Computed values

Ni₃Ag₂CuSn₂ [#25], +3% biaxial strain in the (001) plane | MACE-MPA-0 (machine-learned potential) (remark: doubtful: it relaxed to a cell whose proportions differ from the given one's by over 8%) | volume: 15.2 A^3/atom
LaPd₅ [#191] | GGA-PBEsol | volume: 17.9 A^3/atom [expt.: volume 17.97 Å³/atom (diffraction)]
In₂AlP₂As [#8], +1% uniaxial strain along [010] | PBE0 | calculated bandgap energy: 2.50 eV
Mo₃CrN₄ [#164], -0.8% uniaxial strain along [1-100] | PBE+rVV10L | near-Fermi-level density of states (DOS, window half-width ≈ 0.2 eV): 0.568 states/eV per atom